Calculated properties

formula & symmetry & case & theory & remark & top optical phonon [cm-1] & observed \\
\hline
BaCuSeF & P4/nmm & - & PBEsol & without LO-TO splitting & 272 & - \\
cubic perovskite caesium calcium bromide & - & - & PBEsol & without LO-TO splitting & 207 & - \\
TaVC₂ & P6̄m2 & - & MACE-MPA-0 (machine-learned potential) & without LO-TO splitting & 575 & - \\
ordered Ge₂Al₀.₅In₀.₅N & P6̄m2 & - & PET-OMAD-S (machine-learned potential) & without LO-TO splitting & 585 & - \\
CaF₂ (calcium fluoride) & Fm3̄m & - & PBEsol & without LO-TO splitting & 320 & highest zone-centre phonon = 323 cm⁻¹ (fluorite, single crystal, 300 K, Raman spectroscopy) \\
NiCu₂ & Fm3̄m & - & EAM (force field) & without LO-TO splitting & 243 & - \\
TaNb₂C₃ & Immm & ε_biax = -1% in the (001) plane & r2SCAN & without LO-TO splitting & 634 & - \\
AuScGa₂ & Fm3̄m & - & PET-MAD-S 1.6 (machine-learned potential) & without LO-TO splitting & 212 & - \\
ordered Sn₀.₈Ge₀.₂Se₂ & P3̄m1 & - & MACE-MPA-0+D3(BJ) (machine-learned potential) & without LO-TO splitting & 226 & - \\
CaF2-type cobalt disilicide & - & at 3 gigapascals & SCAN & without LO-TO splitting & 357 & - \\
LiInF2 & P4/mmm & - & SevenNet-0 (machine-learned potential) & without LO-TO splitting & 132 & - \\
RuNiAl₂ & P4/mmm & ε_biax = -1.6% in the (001) plane & PBEsol & without LO-TO splitting & 383 & - \\